compound; symmetry; case; method; mean atomic volume [Å^3/atom]; measured
tetragonal YC2; I4/mmm; -; PET-MAD-S 1.6 (machine-learned potential); 14.0; volume = 13.95 Å³/atom (diffraction)
In2AlAs2Sb; #164; -1.5% biaxial strain in the (0001) plane; MACE-MPA-0 (machine-learned potential); 23.2; -
Co4PtRh3; #160; -; r2SCAN; 12.8; -
Ba2SnTiO6; #225; -3% uniaxial strain along [110]; PBEsol; 13.1; -